In experiments on unstrained RbO4Cl (F-43m), the volume is 18.65 Å³/atom (diffraction). With DFT-LDA, we obtain for RbO<sub>4</sub>Cl (F-43m) (+2.4% isotropic strain within the (001) plane) an average volume per atom of 17.0 Å³ per atom.

With DFT (PBEsol), we obtain for Sr₂HfRuO₆ (C2/m, monoclinic) (+1% biaxial strain in the (100) plane) an average volume per atom of 12.9 Å³ per atom.